* Cu2S (Pn-3m): r2SCAN shear modulus (Hill average) 1.69 GPa, Young's modulus (Hill average) 5.03 GPa, elastic constant C11 74.41 GPa, elastic constant C12 71.24 GPa, elastic constant C44 1.76 GPa
* potassium copper bismuth chloride (K₂CuBiCl₆) (Fm3̄m): MACE-MPA-0+D3(BJ) (machine-learned potential) volume 27.9 Å³ per atom
* In₃Al₄P₃As₄ (R3m), +1.6% uniaxial strain along [0001]: PET-OMat-S (machine-learned potential) volume 24.9 Å³ per atom
* 3R-MoS₂, +2.4% uniaxial strain along [11-20], other dimensions held: LDA (remark: doubtful) mean electron effective mass 0.66 electron masses [experimental value: MoS2 (P63/mmc): electron mass 0.85 m_e (approximate, electron-doped surface layer, density of order 1e13 cm-2, ARPES)]
* ZnGeTe₂ (P4/mmm): PET-OMat-S (machine-learned potential) (remark: without LO-TO splitting) highest zone-center phonon frequency 90 cm⁻¹
* Al7N2P3As2 (Imm2), +3% uniaxial strain along [001], other dimensions held: LAK theoretical smallest direct gap 0.734 eV
* PbCdSe2 (P3m1): PBEsol volume 32.8 Å³ per atom
* InGa₂PAs₂ (P3m1), +3% uniaxial strain along [11-20], other dimensions held: GFN1-xTB (tight binding) (remark: without LO-TO splitting) highest zone-center phonon frequency 322 cm⁻¹
* rubidium molybdenum oxide (Rb₂MoO₄) (C2/m), +1% uniaxial strain along [100]: PBE hole mass (harmonic mean over directions) 4.210 m_e, energy relative to the unstrained cell 0.166 meV/atom, uniaxial stress, positive in tension 0.307 GPa
* zirconium molybdenum sulfide (ZrMoS₂) (Pmm2): PBE volume 16.1 Å³ per atom
* TaNbCo6 (P4/mmm), at 8 GPa: PBE volume 11.7 Å³ per atom
* Ge3Si (P-4m2), +1.5% uniaxial strain along [100]: PET-OMat-S (machine-learned potential) energy relative to the unstrained cell 1.841 meV/atom, uniaxial stress, positive in tension 1.701 GPa
* strontium titanium tin oxide (Sr₂TiSnO₆) (I4/m), -4.5% biaxial strain in the (100) plane: optB88-vdW theoretical band gap 3.13 eV
* hafnium zirconium oxide (HfZrO₄) (Cmmm): PBE lowest optical phonon at the zone centre (negative if imaginary) 106.5 cm⁻¹, mean electronic relative permittivity 4.866, long-wavelength refractive index (mean over directions) 2.206
* Pt-Ag-Rh-Al compound PtAgRhAl (Pmmm): LDA density of states within about 0.2 eV of the Fermi level 0.759 states/eV per atom, mean Fermi velocity 3.550 10⁵ m/s
* SnSi4C5 (P3m1), +1.5% uniaxial strain along [11-20]: PBE+D3(BJ) theoretical band gap 1.03 eV
* Hg₂SeTe (P3m1): SevenNet-0 (machine-learned potential) (remark: without LO-TO splitting) highest zone-center phonon frequency 144 cm⁻¹
* gallium aluminum antimonide (GaAlSb₂) (R3m), +1% biaxial strain in the (0001) plane: LDA energy relative to the unstrained cell 2.170 meV/atom, mean in-plane stress, positive in tension 1.214 GPa
* Ga2TeSe (P3m1): GW (G0W0 from PBE) theoretical smallest direct gap 1.212 eV [experimental value: GaTe0.5Se0.5 (alloy, monoclinic, C2/m): band gap 1.8 eV (nanostructure, photoluminescence)]
* tungsten molybdenum boride (WMoB₄) (R3̄m), +0.75% biaxial strain in the (10-10) plane: PBEsol lattice constant a 2.996 Å, lattice constant c 42.02 Å, density 9.798 g/cm³, mean distance to the nearest neighbour 1.932 Å, shortest distance from W to its first shell of neighbours 2.218 Å, longest distance from W to its first shell of neighbours 2.389 Å
* niobium tin sulfide (NbSn₂S₆) (P3̄m1), at 3 GPa: LDA (VWN) density of states within about 0.2 eV of the Fermi level 0.255 states/eV per atom
* cadmium oxide (CdO), two-dimensional (2D) nanosheet, -1.2% biaxial strain in its plane: SevenNet-l3i5 (machine-learned potential) highest zone-centre vibration of the computed cell 474.2 cm⁻¹, energy relative to the unstrained cell 2.589 meV/atom, mean in-plane stress, positive in tension -0.716 N/m
* SnS (Pnma), -0.8% biaxial strain in the (010) plane: PBEsol (remark: doubtful) static dielectric constant 49.0 [experimental value: unstrained SnS (orthorhombic, distorted NaCl, Pnma): static permittivity 32]
* indium gallium aluminum oxide (In₂GaAlO₆) (Cm), +2.4% uniaxial strain along [100]: PBE longest distance from In to its first shell of neighbours 2.282 Å, mean transverse strain -0.735 %